Calculated properties

Ni3PdSi4 [Pm] / DFT (PBE) / lattice constant a: 5.312 angstrom / b-axis length: 3.367 angstrom / unit-cell parameter c: 5.798 angstrom / crystal density: 6.323 g/cm^3 / ⟨dNN⟩: 2.322 angstrom / lattice parameter β (conventional cell): 90.28 deg
GaB3N3P [Pmm2] / revPBE+D3(BJ) (remark: doubtful) / directional harmonic mean hole mass ⟨1/mh*⟩⁻¹: 0.667 m_e
Rb2Mg2SbBi [P4mm], ε_[001] = +1%, uniaxial / DFT (PBE) / lattice constant a: 4.955 angstrom / unit-cell parameter c: 8.824 angstrom / crystal density: 4.219 g/cm^3 / ⟨dNN⟩: 3.244 angstrom / smallest first-neighbour distance of antimony: 2.973 angstrom / distance from antimony to the furthest atom in its first coordination sphere: 2.973 angstrom
wurtzite AlAs [P63mc], on the lattice of GaAs / HSEsol / calculated minimum vertical band gap: 2.483 eV; vs measured: unstrained AlAs (F-43m): smallest direct gap 2.9 eV (300 K)
SnMgO2 [P4mm] / PBE+D3(BJ) / calculated band gap: 1.46 eV
ordered Ta0.2Nb0.8C [R-3m] / PET-OMAD-S (machine-learned potential) / elastic tensor component C44: 173.8 GPa
NbW [Pm-3m] / PET-OMat-S (machine-learned potential) / V/N: 17.1 A^3/atom
tungsten disulphide [P63/mmc], ε_[1-100] = +4.5%, uniaxial / LDA+SOC (remark: without LO-TO splitting) / highest Γ-point phonon frequency: 432 cm⁻¹; vs measured: WS2 (P63/mmc): highest zone-centre phonon 438 cm⁻¹ (at 300 K, by infrared reflectance, on a pressed pellet)